DFT results

We ran sX-LDA on NaLiSc2S4 in P3m1 (at 4 GPa) and found that its calculated lowest direct bandgap is 3.137 eV.
When rutile VO2 in P42/mnm is calculated with r2SCAN, the average volume per atom is 10 A^3/atom. In experiments on it, the volume is 9.77 Å³/atom (diffraction).